DFT results

Calculations on ordered CdSe0.25S0.25Te0.5 (No. 39) with DD-RSH-CAM yield a computed smallest direct gap of 1.575 eV.

Calculations on TiMo2S3Se3 (Cm) with HISS+SOC yield a computed smallest direct gap of 0.759 eV.

Calculations on Al2As3B4PSb2 (No. 8) (+3% uniaxial deformation along [010], cell otherwise fixed) with r2SCANh+SOC yield a computed smallest direct gap of 0.936 eV.

With MS0, we obtain for C10H7Bi3 (No. 2) (cell parameters taken from C10H7Sb3) a computed smallest direct gap of 0.921 eV.

With PBE0, we obtain for lutetium tantalate (No. 36) a computed smallest direct gap of 6.062 eV.

With DFT-HSE06, we obtain for Ba2HfO4 (I4/mmm) a computed smallest direct gap of 5.107 eV.

With DFT-r2SCAN, we obtain for Cd3Mg3Se2Te4 (No. 156) a computed smallest direct gap of 1.462 eV.

With RS-DDH, we obtain for C13H12N2O2 (P-1) a computed smallest direct gap of 5.421 eV.

Calculations on dipotassium oxide (No. 62) with DFT-PBEsol yield a computed smallest direct gap of 2.260 eV.

With HLE17, we obtain for wurtzite aluminum nitride a computed smallest direct gap of 4.876 eV. Experimentally, it has a band gap of 6.2 eV (wurtzite, 298 K).

Calculations on rhombohedral antimony(III) telluride with r2SCANh yield a computed smallest direct gap of 0.497 eV.

With HSE12s, we obtain for LaHfPO6 (P312) (on the lattice of LaHfSbO6) a computed smallest direct gap of 4.619 eV.

With r2SCAN+D3(BJ), we obtain for sulphur dioxide (No. 41) a computed smallest direct gap of 3.612 eV.

Calculations on Ca4Zr3O10 (I4/mmm) (at 2 GPa) with DFT-HSE06 yield a computed smallest direct gap of 5.177 eV.

With mTASK, we obtain for C9H3Cl2NO2S (No. 15) a computed smallest direct gap of 3.552 eV.

With PBE0, we obtain for Al2As5In4N (No. 156) (ε_biax = -2% in the (0001) plane) (remark: doubtful: the run may have ended in a false, metastable or unconverged electronic or spin state) a computed smallest direct gap of 0.582 eV.

Calculations on Al2Be8CoIr (No. 115) (under uniaxial strain of +1% in the [100] direction) with DFT-r2SCAN yield a computed smallest direct gap of 0.650 eV.

Calculations on C6H8Cl2N2Pd (No. 13) with DFT-HSE06 yield a computed smallest direct gap of 2.947 eV.

Calculations on NaSe2Yb (No. 194) with ωB97X (remark: 4f levels left out) yield a computed smallest direct gap of 8.083 eV.

Calculations on rock-salt SnTe (Fm-3m) with mBJ yield a computed smallest direct gap of 0.275 eV. When it is measured, the band gap is 0.2 eV.

Calculations on ZrTiO4 (P2/c) with DFT-HSE06 yield a computed smallest direct gap of 5.026 eV. Experimentally, ZrTiO4 (alloy, Pbcn) has a band gap of 3.65 eV (diffuse reflectance at room temperature).

Calculations on C6H8O2 (C2/c) (at 4 GPa) with HSE06+D3(BJ) yield a computed smallest direct gap of 3.437 eV.

With LAK, we obtain for AlIn2N4Y (No. 139) a computed smallest direct gap of 1.546 eV.

With HSE06+D3(BJ), we obtain for C4H6N4O3S2 (No. 2) a computed smallest direct gap of 4.580 eV.